First-principles data

Within PBEsol, a free-standing 2D crystal of VCrF6 is found to have a computed band gap of 0.00 eV.

Experiment gives GeO2 (P3121) a band gap of 6.6 eV (hexagonal, quartz type). Within HSE06@PBE, alpha-quartz germania is found to have a computed band gap of 5.05 eV.

Sc2InGaSe6 (space group R3, #146) (under biaxial strain of +3% in the (0001) plane) was studied in LDA, where its computed band gap equals 0.74 eV.

Within HSE03, La2ScAlO6 (space group P4/mmm, #123) (under 10 GPa pressure) is found to have a computed band gap of 4.17 eV.

ordered CdSe0.5Te0.5 (space group R3m, #160) was studied in LDA (remark: doubtful: the gap is so narrow that the bands may be crossed or inverted), where its computed band gap equals 0.09 eV.

WMoSSe3 (space group Cm, #8) (shear strain of +1.8% between the [010] and [100] directions) was studied in GW (G0W0@PBEsol) (remark: doubtful: the k-points may have missed a band edge, or a crossing of bands), where its computed band gap equals 1.17 eV.

In experiments on MgZn3O4 (alloy, P63mc), the band gap is 3.83 eV (film, optical absorption). Within HSE06@PBE, MgZn3O4 (space group Cm) (+1.8% shear strain between [010] and [100]) is found to have a computed band gap of 3.11 eV.

Y2ScAlN4 (space group R3m, #160) was studied in PBE, where its computed band gap equals 0.21 eV.

In the lab, PbS0.5Se0.5 (alloy, Fm-3m) shows a band gap of 0.33 eV (300 K). Within B3LYP, ordered PbS0.5Se0.5 (space group Amm2, #38) is found to have a computed band gap of 1.77 eV.

In experiments on Sr2MoO4 (I4/mmm) at ambient pressure, the band gap is 0 eV (a metal, no gap). K2NiF4-type Sr2MoO4 (under 6 GPa pressure) was studied in LDA, where its computed band gap equals 0.00 eV.

Zr2TiGeO8 (space group Cm, #8) ((010) plane strained biaxially by -3.6%, remaining dimensions unchanged) was studied in LDA, where its computed band gap equals 3.04 eV.

Within LDA, NbWO4 (space group P-6m2, #187) is found to have a computed band gap of 0.00 eV.

Within HSE03, Al3PAsSb (space group Imm2) (on the lattice of Ga3PAsSb) is found to have a computed band gap of 1.65 eV.

Within TPSS, Pb2ZrSnO6 (space group P4/mmm, #123) is found to have a computed band gap of 2.39 eV.

In experiments on SiC (F-43m), the band gap is 2.2 eV (β (cubic, diamond-type)). zinc-blende silicon carbide was studied in GW (G0W0@PBE), where its computed band gap equals 2.24 eV.

Ga3AsSb2 (space group P3m1) (+3.6% uniaxial strain along [1-100], other dimensions held) was studied in PBEsol, where its computed band gap equals 0.00 eV.

Within HSE06, Ge2SbInTe5 (space group P3m1, #156) is found to have a computed band gap of 0.38 eV.

Within SCAN, ZrTa2C3 (space group C2/c) is found to have a computed band gap of 0.00 eV.

BaPbZrNbO6 (space group P4mm) (at 5 GPa) was studied in revTPSS, where its computed band gap equals 0.00 eV.

α-Pb3V2O8 (space group C2) was studied in PBE, where its computed band gap equals 2.82 eV.

In experiments on Si0.5Ge0.5 (alloy, amorphous), the optical gap is 1.43 eV (film, hydrogenated a-Si,Ge:H, about 50 at.% Ge, magnetron sputtered, Tauc plot). ordered Si0.5Ge0.5 (space group P3m1, #156) (+1% uniaxial deformation along [0001]) was studied in HSE06, where its computed band gap equals 1.03 eV.

Ge8Si7C (space group Cm, #8) (uniaxially strained by -2.4% along [001], zero transverse strain) was studied in GFN1-xTB (tight binding) (remark: doubtful: so small a gap may close between the k-points), where its computed band gap equals 0.03 eV.

Experimentally, Ga2O3 (C2/m) at ambient pressure has a band gap of 4.9 eV (bulk). Ga2O3 (space group Ia-3) (at 5 GPa) was studied in PBE0@PBE, where its computed band gap equals 4.73 eV.

ordered W0.5Mo0.5O3 (space group P4mm, #99) (uniaxially strained by +1.6% along [100], zero transverse strain) was studied in GLLB-SC, where its computed band gap equals 1.47 eV.